First-principles data

AlAsInP in No. 160, (0001) in-plane biaxial strain of -1.5%, no out-of-plane cell relaxation
functional: GFN1-xTB (tight binding)
remark: without LO-TO splitting
highest zone-center phonon frequency: 419 cm⁻¹

MgZnSc4O8 in F-43m, +1.2% uniaxial strain along [001]
functional: rev-vdW-DF2
hole mass (harmonic mean over directions): 1.070 m_e

silicon(IV) oxide in No. 64
functional: PBEsol
lattice constant a: 9.101 Å
lattice constant b: 10.20 Å
lattice constant c: 8.997 Å
density: 1.911 g/cm³
mean distance to the nearest neighbour: 1.612 Å
shortest distance from O to its first shell of neighbours: 1.609 Å
lab value: SiO2 (hexagonal quartz-like): density 2.65 g/cm³

In2GaAlO6 in P-6m2, +0.5% biaxial strain in the (0001) plane
functional: rSCAN
calculated band gap: 2.11 eV

AuLiTe in No. 70
functional: PBE
volume: 26.9 Å³ per atom

BiSb3Te6 in No. 160, -0.75% biaxial strain parallel to (0001)
functional: PBE+D3(BJ)
remark: doubtful: the gap is so narrow that the bands may be crossed or inverted
calculated band gap: 0.03 eV
lab value: unstrained BiSb3Te6 (alloy, R-3m): band gap 0.17 eV (FTIR absorption edge)

fcc nickel
functional: PBEsol
bulk modulus: 230 GPa
lab value: bulk modulus 176 GPa (fcc, polycrystal)

copper aluminum dioxide in No. 166
functional: PBE
volume: 9.7 Å³ per atom
lab value: volume 10.04 Å³/atom (diffraction)

rutile tungsten(IV) oxide in No. 136, -2% biaxial strain parallel to (110)
functional: PBEsol
strain normal to the (110) plane: 0.512 %

Cd2HgS2Se in No. 156, -1.6% biaxial strain parallel to (0001)
functional: HSE06
calculated band gap: 1.16 eV

HgSSeZn in No. 156, +0.8% biaxial strain parallel to (0001)
functional: PET-MAD-S 1.6 (machine-learned potential)
volume: 24.6 Å³ per atom

ordered CdS0.6Se0.4 in No. 160, -1.5% biaxial strain parallel to (11-20)
functional: PET-MAD-S 1.6 (machine-learned potential)
energy relative to the unstrained cell: 2.708 meV/atom
mean in-plane stress, positive in tension: -1.055 GPa